B3LYP predicts that Be3Mn4Si3O12S in P-43n has an a of 8.327 Å. Measurements on it find a = 8.29 Å (helvite).
vdW-DF2 predicts that CsYTe3O8 in R-3 has a formation energy from the elements of -1.89 eV/atom.
HSE06+D3 predicts that KNbO3 in Pm-3m has a polycrystalline shear modulus G of 135 GPa, an isotropic Young's modulus of 334 GPa, an isotropic Poisson's ratio of 0.237, a c11 of 466 GPa, a c12 of 85.0 GPa and a c13 of 85.0 GPa. As measured, it has a C11 of 255 GPa (cubic, high-temperature cubic phase) and a C12 of 80 GPa (cubic perovskite).
DFT (PBE) predicts that indium tribromide in C2/m has a formation energy from the elements of -0.84 eV/atom. When InBr3 (C2/m) is measured, the formation enthalpy is -428.9 kJ/mol, or -1.111 eV/atom (298 K).
HSE06+D3 gives fluorite-type plumbous fluoride (remark: without LO-TO splitting) a top zone-centre optical mode of 252 cm^-1. In experiments on it, the highest zone-centre phonon is 257 cm⁻¹ (300 K, Raman scattering).
r2SCANh predicts that lacunar spinel GaV4Se8 in F-43m has a net magnetization of 0.54 μB/atom. Experimentally, GaV4Se8 (rhombohedral lacunar spinel, R3m) has a saturation moment per atom of 0.06462 μB (single crystal, in a saturating field, SQUID magnetometry).
hybrid DFT (HSE06) predicts that defect stannite HgIn2Te4 (based on the r²SCAN-rVV10 crystal structure) (remark: on the structure from r²SCAN+rVV10, of the electrons alone, at long wavelengths) has an index of refraction of 3.03 and a birefringence of 0.0181.
HSEsol gives α-aluminum(III) oxide in R-3c a computed minimum direct energy gap of 8.29 eV. In experiments on Al2O3 (R-3c), the optical gap is 8.7 eV (alpha (corundum), optical absorption).